First-principles data

Within MACE-MPA-0 (machine-learned potential), tetragonal YScIn2N4 (space group I-4m2) is found to have a volume of 13.1 Å3/atom.
tetragonal TiTaRe2 (space group P4mm) was studied in DFT (r2SCAN), where its volume equals 15.7 Å3/atom.
Within DFT (PBEsol), rhombohedral NaNCO (space group R3m) is found to have a volume of 14.2 Å3/atom. Measurements on it find a volume of 13.93 Å³/atom (diffraction).
Li3Sb (space group Fm-3m) (-0.5% uniaxial strain along [111]) was studied in vdW-DF-cx, where its volume equals 17.8 Å3/atom. Experimentally, unstrained Li3Sb (Fm-3m) has a volume of 17.75 Å³/atom (diffraction).
trigonal CaZn2Sb2 (space group P-3m1) (under 6 GPa) was studied in PET-MAD-S 1.6 (machine-learned potential), where its volume equals 22.9 Å3/atom. As measured, CaZn2Sb2 (P-3m1) at ambient pressure has a volume of 25.50 Å³/atom (diffraction).
Within DFT (PBEsol), trigonal Mg3Sb2 (biaxially strained by +3% in the (0001) plane) is found to have a volume of 26.8 Å3/atom. When unstrained Mg3Sb2 (P-3m1) is measured, the volume is 26.18 Å³/atom (diffraction).
wurtzite BP (space group P63mc) was studied in DFT (PBEsol), where its volume equals 11.5 Å3/atom. When BP (F-43m) is measured, the volume is 11.68 Å³/atom (diffraction).
Within DFT (PBEsol), hcp Ru (space group P63/mmc) is found to have a volume of 13.3 Å3/atom. Measurements on it find a volume of 13.55 Å³/atom (diffraction).
Within DFT (PBEsol), rock-salt NaCl (space group Fm-3m) is found to have a volume of 22.0 Å3/atom. In the lab, it shows a volume of 22.43 Å³/atom (diffraction).
YGa2 (space group P6/mmm) was studied in DFT-LDA, where its volume equals 19.5 Å3/atom. Experimentally, YGa2 (P6/mmm) has a volume of 21.05 Å³/atom (diffraction).
hexagonal NbB2 (ε_[11-20] = -2%, uniaxial) was studied in PET-MAD-S 1.6 (machine-learned potential), where its volume equals 9.2 Å3/atom.
hcp Zn was studied in DFT (r2SCAN), where its volume equals 14.4 Å3/atom. As measured, Zn (P63/mmc) has a volume of 15.21 Å³/atom (diffraction).
Within DFT (r2SCAN), orthorhombic W2AgPt (space group Pmm2) is found to have a volume of 15.7 Å3/atom.
Within rev-vdW-DF2, In3GaN4 (space group R-3m) is found to have a volume of 12.3 Å3/atom.
Within PW91, Na (space group Im-3m) (at 4 GPa) is found to have a volume of 27.2 Å3/atom. As measured, Na (Im-3m) at ambient pressure has a volume of 39.49 Å³/atom (293 K, diffraction).
Within DFT (PBE), rhombohedral GaBP2 (space group R3m) (ε_[11-20] = +4.5%, uniaxial) is found to have a volume of 16.6 Å3/atom.
Within DFT (r2SCAN), zinc-blende GaAs (space group F-43m) (+1.2% uniaxial strain along [110]) is found to have a volume of 22.9 Å3/atom. As measured, unstrained GaAs (F-43m) has a volume of 22.59 Å³/atom (diffraction).
tetragonal ordered Mg0.5Hg0.5S (space group P-4m2) (biaxially strained by -2% in the (001) plane) was studied in PBE+D3, where its volume equals 24.1 Å3/atom.
Within GFN1-xTB (tight binding), body-centered cubic Nb (under 3 GPa) is found to have a volume of 18.6 Å3/atom. Experimentally, Nb (Im-3m) at ambient pressure has a volume of 17.98 Å³/atom (diffraction).
cubic AgCuAl2 (space group Fm-3m) was studied in DFT (PBEsol), where its volume equals 14.6 Å3/atom.
Within PET-OMAD-S (machine-learned potential), layered LiCoO2 is found to have a volume of 7.9 Å3/atom. Experimentally, LiCoO2 (R-3m) has a volume of 8.04 Å³/atom (298 K, diffraction).
Within PBE+D3(BJ), rhombohedral BaCO3 (space group R3m) (ε_[0001] = +3%, uniaxial) is found to have a volume of 15.4 Å3/atom. In experiments on unstrained BaCO3 (Pnma), the volume is 15.23 Å³/atom (298 K, diffraction).
fcc Zr was studied in EAM (force field), where its volume equals 23.3 Å3/atom. Measurements on Zr (Im-3m) find a volume of 23.72 Å³/atom (diffraction).
rock-salt HfC (space group Fm-3m) was studied in rev-vdW-DF2, where its volume equals 12.4 Å3/atom.